* SrRh2B2 (I4/mmm): DFT (r2SCAN) bulk elastic modulus 101 GPa
* orthorhombic Hf2 P3 Pd3 (Pnma, No. 62): DFT (PBEsol) bulk elastic modulus 163 GPa
* Magnéli phase V$_8$O$_{15}$: DFT (r2SCAN) bulk elastic modulus 204 GPa
* hexagonal Al1 Ti3 (P6$_3$/mmc, No. 194): DFT (r2SCAN) bulk elastic modulus 121 GPa [experimental value: bulk modulus 113 GPa]
* monoclinic B3 Cd4 Lu1 O10 (Cm, No. 8): DFT (r2SCAN) bulk elastic modulus 131 GPa
* La2CuGa (Pmmn): DFT (r2SCAN) bulk elastic modulus 43 GPa
* tetragonal Ge1 Se8 V4 (I$\bar{4}$m2, No. 119): DFT (r2SCAN) bulk elastic modulus 58 GPa
* tetragonal Ag2 Se4 W1 (I$\bar{4}$2m, No. 121): r2SCAN+rVV10 bulk elastic modulus 24 GPa
* rhombohedral In1 Na1 Nb1 O12 P3 (R$\bar{3}$, No. 148): DFT (r2SCAN) bulk elastic modulus 72 GPa
* trigonal Mn1 O6 Sr1 Te1 (P312, No. 149): DFT (r2SCAN) bulk elastic modulus 110 GPa
* layered LiCrO2 (R-3m): r2SCAN+U bulk elastic modulus 139 GPa [experimental value: bulk modulus 161 GPa (powder, 300 K, synchrotron X-ray diffraction in a diamond anvil cell with neon)]
* hexagonal Al5 Ca1 (P6/mmm, No. 191): DFT (r2SCAN) bulk elastic modulus 67 GPa
* hexagonal In1 Sc2 (P6$_3$/mmc, No. 194): DFT (r2SCAN) bulk elastic modulus 71 GPa
* triclinic Ca1 O18 V13 (P1, No. 1): r2SCAN+U bulk elastic modulus 130 GPa
* trigonal Al2 C2 Hf3 Nb1 (P3m1, No. 156): DFT (PBEsol) bulk elastic modulus 154 GPa
* CaHoV2O6 (P21): r2SCAN+U bulk elastic modulus 195 GPa
* rhombohedral Ge1 O1 Pr1 (R$\bar{3}$m, No. 166): r2SCAN+rVV10 bulk elastic modulus 95 GPa
* monoclinic S1 Sb5 Sc6 (C2/m, No. 12): DFT (r2SCAN) bulk elastic modulus 73 GPa
* monoclinic Al1 Cu2 Ga1 S2 Te2 (C2, No. 5): DFT (r2SCAN) bulk elastic modulus 67 GPa
* orthorhombic Ca1 Ge2 La1 (Amm2, No. 38): DFT (r2SCAN) bulk elastic modulus 60 GPa
* cubic Bi3 Y4 (I$\bar{4}$3d, No. 220): r2SCAN+rVV10 bulk elastic modulus 64 GPa
* triclinic Nb1 O7 Sb3 (P$\bar{1}$, No. 2): r2SCAN+rVV10 bulk elastic modulus 41 GPa
* hexagonal Ga1 Mg2 (P$\bar{6}$2c, No. 190): DFT (r2SCAN) bulk elastic modulus 52 GPa
* hexagonal Fe3 P1 W2 (P6$_3$/mmc, No. 194): DFT (r2SCAN) bulk elastic modulus 241 GPa